Simulation summary

| formula | symmetry | system | functional | remark | magnetization M [Bohr magnetons per atom] | experiment |
|---|---|---|---|---|---|---|
| V3Mn3Sn2 | #38 | +1.6% (001) biaxial strain | DFT (LDA) | doubtful | 0.42 | - |
| BaCrF5 | #19 | - | DFT-r2SCAN | - | 0.43 | - |
| RbCuAlN2 | #115 | - | DFT (LDA) | - | 0.04 | - |
| CuNi3 | #139 | at 6 GPa | PW91 | - | 0.37 | - |
| PtNi3 | Pm-3m | on the lattice of MnNi3 | DFT-PBEsol | - | 0.49 | unstrained PtNi3 (Cu3Au type (L1_2), ordered, Pm-3m): saturation moment per atom 0.38 μB (annealed, ordered; extrapolated to 0 K) |
| RuNi2Ga | #225 | at 12 GPa | LAK | - | 0.64 | - |
| RbCuScN2 | #115 | - | DFT-PBEsol | - | 0.00 | - |
| Li2Cr3BiO8 | #166 | - | DFT-r2SCAN | - | 0.00 | - |
| fcc iron | #225 | - | DFT-PBE | not the ground state | 1.04 | Fe (fcc, Fm-3m): saturation moment per atom 2.5 μB (film, metastable fcc, epitaxial, high-spin, lattice constant 3.65 A) |
| CrFe2 | #69 | +1% (001) biaxial strain | DFT-PBEsol | - | 0.00 | - |
| Fe2Pd | #139 | - | DFT-PBE | - | 1.94 | - |
| MnPdGe | #189 | magnetic ordering: ferromagnetic | WC | - | 1.11 | MnPdGe (P-62m): net moment 1.17 μB/atom (at 6 K) |